| Formula | Space group | Functional | Incompressibility [GPa] | experimental value |
|---|---|---|---|---|
| C4N4S3 | Pbcn | r²SCAN+rVV10 | 14 | - |
| Ca2C3 | Pa-3 | r²SCAN+rVV10 | 68 | Ca2C3 (monoclinic C2/m): bulk modulus 84 GPa (synchrotron powder XRD on decompression) |
| Ti4Os5Ge | C2/m | r2SCAN | 269 | - |
| MgHg2Cd8TcS12 | P1 | r²SCAN+rVV10 | 62 | - |
| Ce3Ni3Sb4 | I-43d | r2SCAN | 96 | - |
| MnSc2Se2S2 | Cm | r2SCAN | 61 | - |
| zinc aluminate spinel | Fd-3m | r²SCAN+rVV10 | 216 | bulk modulus 201.7 GPa (normal spinel, high-pressure powder X-ray diffraction) |
| Ca2ZnAl2GeSi2 | P3m1 | r2SCAN | 63 | - |
| nickel(II) metavanadate (NiV2O6) | P-1 | r2SCAN | 113 | - |
| ZnGa26N27 | F-43m | r2SCAN | 194 | - |
| AlZr3Si2Se2S | Pmmn | r2SCAN | 116 | - |
| ScGeAsO6 | P312 | r²SCAN+rVV10 | 204 | - |
| Sr3CdB8S16 | P2 | r2SCAN | 48 | - |
| double perovskite Rb2NaInF6 | - | r2SCAN | 45 | - |
| BeV2O6 | C2 | r²SCAN+U | 19 | - |
| KBaBiSnO6 | F-43m | r2SCAN | 128 | - |
| Be49C17N10 | F-43m | r2SCAN | 209 | - |
| Li2UMo2O10 | P-1 | r2SCAN | 23 | - |
| CoVO4 | C2/m | r²SCAN+U | 185 | - |
| Sr7Cu16HgO24 | Pmm2 | r²SCAN+U | 101 | - |
| silicon(IV) oxide (SiO2) | Ia-3 | r2SCAN | 52 | SiO2 (amorphous): bulk modulus 36 GPa |
| Rb5Ba3WSb3O16 | P1 | r2SCAN | 41 | - |
| ε-titanium(II) oxide | - | r²SCAN+U | 191 | - |
| CsCu3O2 | P-3m1 | r²SCAN+rVV10 | 24 | - |